compound; space group; system; functional; remark; polycrystalline longitudinal elastic wave velocity vl [km/s]; isotropic aggregate VS [km/s]; Debye temperature ΘD from the average sound velocity [K]; expt.
L10 PdNi; P4/mmm, #123; -; r2SCAN; -; 5.328; 2.700; 383.8; -
cubic Ag2O; -; -; MACE-MPA-0 (machine-learned potential); -; 3.099; 0.718; 91.82; Debye temperature 90 K
Ba2RuTaO6; Fm-3m, #225; -; PBEsol; -; 6.212; 3.452; 484.9; -
Au3Mg; Pm-3m, #221; -; PET-OMAD-S (machine-learned potential); -; 3.333; 1.401; 184.2; -
ordered Sn0.125Si0.875C; Pm, #6; -; PBE; -; 10.42; 6.520; 956.6; -
ordered KBr0.75Cl0.25; Im-3m, #229; -; MACE-MPA-0 (machine-learned potential); -; 2.760; 1.488; 156.0; -
B2 CaHg; -; -; MACE-MPA-0 (machine-learned potential); -; 2.749; 1.572; 172.3; -
HfC; Fm-3m, #225; keeping the HfN lattice; PET-OMAD-S (machine-learned potential); -; 6.343; 3.682; 540.9; unstrained HfC (NaCl type, Fm-3m): Debye temperature 549 K (calorimetric)
C; Fd-3m; -; rev-vdW-DF2; -; 17.91; 12.15; 2209; longitudinal speed of sound 18 km/s (diamond, average value), transverse speed of sound 12.8 km/s (diamond), Debye temperature 1840 K (diamond, calorimetric, specific heat)
Rb2PdI6; Fm-3m; -; r2SCAN; -; 2.003; 1.058; 102.7; -
Pb2TiSnO6; Fm-3m, #225; -; PBE; doubtful: the cell is unstable against strain in DFT; 4.938; 2.058; 292.8; -
Sc3GaN4; Pm-3m; on the lattice of Sc3InN4; PBE; -; 8.102; 5.011; 720.9; -
fluorite-type SrCl2; -; -; SevenNet-0 (machine-learned potential); -; 4.380; 2.258; 244.4; longitudinal speed of sound 4.284 km/s (fluorite, 298 K, isotropic Hill average from single-crystal constants, Brillouin scattering elastic constants), transverse speed of sound 2.25 km/s (195 K, orientational average), Debye temperature 235.7 K (fluorite, 300 K, from elastic constants, from Hill average velocities, pulse ultrasonic elastic constants)
alpha′-Ag3In; Pm-3m; -; SevenNet-0 (machine-learned potential); -; 3.150; 1.110; 140.7; -
B2 ScAg; Pm-3m, #221; -; PET-MAD-S 1.6 (machine-learned potential); -; 4.454; 2.380; 291.4; -
ScN; F-43m, #216; keeping the InN lattice; MACE-MPA-0 (machine-learned potential); -; 6.865; 3.561; 468.9; unstrained ScN (Fm-3m): Debye temperature 721 K